Simulation summary

Formula; Symmetry; System; observed; Theory; Remark; Result
S4 Sn1 Sr2; Ama2; -; a = 9.977, b = 10.311, c = 7.243 Å (powder X-ray diffraction, on the paper's own axes); r²SCAN; -; "lattice constant a 10.04 Å; lattice constant b 10.43 Å; lattice constant c 7.304 Å"
Ge1 S1 Sb2 Te3; R3m; freestanding sheet, 1-layer; -; r2SCAN+rVV10; doubtful; electron affinity 3.99 eV
Ge1 Si3 Ti1 V1; C222; -; -; PBE; doubtful: it includes the strain energy of another functional's geometry; formation energy -0.42 eV per atom
barium zirconium oxide; Imma; -; BaZrO3 (cubic perovskite, Pm-3m): density 6.23 g/cm³ (theoretical density); PBE; -; "density 6.085 g/cm³; lattice constant a 5.976 Å; lattice constant b 8.446 Å; lattice constant c 5.981 Å"
HfTi3O8; I-42m; -; -; WC; -; calculated band gap 2.51 eV
InGa2As2Sb; P3m1; -; -; LDA; -; density of states within about 0.4 eV of the Fermi level 0.044 states/eV per atom
Hf1 N3 Zr2(010) slab; Immm; 9.1 Å thick; -; PBEsol; -; surface energy 1.71 J/m²
orthorhombic zinc germanium dinitride; Pna21; -; band gap 3.2 eV (powder, diffuse reflectance at room temperature); PBE0@PBE; -; calculated smallest direct gap 3.951 eV
pentalithium aluminate(010) slab; Pmmn; 12.8 Å thick; -; r²SCAN; -; surface energy 1.15 J/m²
Ga1 In3 P4; Pm; -; -; r²SCAN; -; "lattice constant a 6.721 Å; lattice constant b 4.082 Å; lattice constant c 7.088 Å; density 4.595 g/cm³; mean distance to the nearest neighbour 2.461 Å; β of the conventional cell 90.01 °"
Fe2 O5 Sr3(010) slab; Immm; 5.7 Å thick; -; PBEsol; -; work function 2.50 eV
PtPdGeSi; Pmn21; -; -; r²SCAN; -; density of states within about 0.2 eV of the Fermi level 0.233 states/eV per atom
Bi1 Li5(10-10) slab; R32; 6.1 Å thick; -; PBE; -; density of states within about 0.2 eV of the Fermi level 0.411 states/eV per atom
Al2 As1 P1(11-20) slab; R3m; 7.9 Å thick; -; PBE; -; surface energy 0.77 J/m²
antifluorite dilithium selenide; -; -; -; PBE0@PBE; -; calculated smallest direct gap 5.086 eV
Ge3 Mo8 Si3 V2; C2; neutral vacancy on the Mo sublattice (v_Mo) (13-fold site), 32-site supercell, all Δμ = 0 relative to the elemental phases; -; PET-OMat-S (machine-learned potential); -; formation energy 1.36 eV
K1 O1 S1 Y1; Pmm2; -; -; PBEsol; -; formation energy -2.10 eV per atom
lithium nitrate; R-3c; -; -; MACE-MPA-0+D3(BJ) (machine-learned potential); -; volume 10.0 Å³ per atom
hafnium(III) nitride; I4/mmm; neutral H interstitial defect (H_i), 32-atom supercell at -1% equibiaxial strain parallel to (001), Hf-rich growth conditions; -; PBEsol; -; formation energy 1.54 eV
AlSb; I-4m2; (100) surface, 13.7 Å film; -; PBE; -; "mean distance to the nearest neighbour 2.798 Å; distance between the film's outermost nuclei 11.07 Å; shortest distance between two atoms 2.753 Å"
In5 N8 Sc3; Cmm2; substitutional Zn impurity at the In site (ZnIn) (site 3 of 4), 20% Zn-doped; -; HSE06; -; "calculated widest gap near the Fermi level 1.677 eV; calculated gap between filled and empty levels 0.000 eV"
MnP-type PdSn(010) slab; -; 5.9 Å thick; -; PBE; doubtful: it includes the strain energy of another functional's geometry; surface energy 1.04 J/m²
Ba2 O6 Sn1 Ta1; P4/mmm; -; -; PBEsol; -; bulk modulus 136 GPa
La2 Pb1 S4; I-42d; -; -; WC; -; "calculated widest gap near the Fermi level 2.072 eV; calculated gap between filled and empty levels 2.072 eV"
silver indium ditelluride(11-20) slab; R3m; 4.4 Å thick; -; PW91; doubtful: it includes the strain energy of another functional's geometry; surface energy 0.11 J/m²
Ag2 Ge1 Li1(110) slab; Fm-3m; 4.5 Å thick; -; PBE; -; density of states within about 0.2 eV of the Fermi level 0.345 states/eV per atom
S1 Se1 W1; R3m; freestanding sheet, 3L; -; PBE+D3(BJ); -; "mean distance to the nearest neighbour 2.454 Å; height between the outermost atoms 15.67 Å; mean spacing of the layers 6.205 Å"
cubic boron monophosphide(110) slab; -; 6.4 Å thick; -; rev-vdW-DF2; -; electron affinity 5.30 eV
Pd1 S6 Ta2; C2/m; freestanding sheet, 2L; -; PBE+D3(BJ); -; "mean distance to the nearest neighbour 2.406 Å; height between the outermost atoms 9.397 Å; mean spacing of the layers 5.743 Å"
Ge7Si5; C2; -; -; GFN1-xTB (tight binding); -; "shear modulus (Hill average) 38.57 GPa; Young's modulus (Hill average) 98.78 GPa; Poisson's ratio (Hill average) 0.280; Vickers hardness (empirical estimate) 5.825 GPa"
cubic indium mononitride(110) slab; -; 14.3 Å thick; InN (P63mc): electron affinity 5.7 eV; WC; -; electron affinity 4.94 eV
Ni2 Pd1 Pt1 Si4; Pm; neutral Ni-on-Pd antisite (NiPd), 32-site supercell, all Δμ = 0 relative to the elemental phases; -; PBE; -; formation energy -0.02 eV